First-principles data

Task: estimate the PBE+D3(BJ) result for NbPBr (space group P-6m2).
Answer: density 5.835 g/cm³, mean distance to the nearest neighbour 2.582 Å, lattice constant a 3.263 Å, lattice constant c 12.58 Å and mean distance from the Nb site to its 6 nearest neighbours 2.582 Å

Task: estimate the LDA result for AgS (space group C2/c).
Answer: density 6.423 g/cm³, mean distance to the nearest neighbour 2.401 Å, lattice constant a 6.060 Å, lattice constant b 4.055 Å, lattice constant c 6.166 Å and β of the conventional cell 107.2 °

Q: What does GGA-PBE give for vanadium dioxide (VO2) (space group I4/m) (↑↓↑↓ spin stacking of (001) planes)?
A: The density is 3.735 g/cm³ and the mean distance to the nearest neighbour is 1.828 Å.
When VO2 (P21/c) is measured, the density is 4.65 g/cm³ (specific gravity).

Task: estimate the GGA-PBEsol result for GeTiO4 (space group P63mc).
Answer: density 2.256 g/cm³ and mean distance to the nearest neighbour 1.748 Å

Task: estimate the GGA-PBEsol result for matlockite-type BaFBr.
Answer: density 5.261 g/cm³, mean distance to the nearest neighbour 2.898 Å, lattice constant a 4.483 Å, lattice constant c 7.420 Å and mean distance from the Ba site to its 4 nearest neighbours 2.660 Å
Measurements on it find a density of 4.96 g/cm³ (291 K) and a = 4.508, c = 7.441 Å (diffraction).

Q: What does r²SCAN give for B2 ruthenium aluminide (space group Pm-3m) ((001)-plane biaxial strain: -2.4%)?
A: The density is 8.232 g/cm³, the mean distance to the nearest neighbour is 2.561 Å, the shortest distance from Ru to its first shell of neighbours is 2.561 Å, the longest distance from Ru to its first shell of neighbours is 2.561 Å and the strain normal to the (001) plane is 2.266 %.
In experiments on unstrained RuAl (CsCl type (B2), Pm-3m), the density is 7.87 g/cm³ (theoretical density).

Q: What does GGA-PBEsol give for Ba2BiIrO6 (space group Fm-3m)?
A: The density is 8.457 g/cm³, the mean distance to the nearest neighbour is 2.199 Å, the lattice constant a is 8.463 Å and the mean distance from the Bi site to its 6 nearest neighbours is 2.271 Å.
Measurements on it find a = 8.518 Å (cubic rock-salt-ordered double perovskite, 500 K).

Q: What does GGA-PBEsol give for Hf4AlN3 (space group P6_3/mmc)?
A: The density is 12.19 g/cm³, the mean distance to the nearest neighbour is 2.313 Å, the lattice constant a is 3.164 Å, the lattice constant c is 24.61 Å and the mean distance from the Hf site to its first shell of neighbours is 2.236 Å.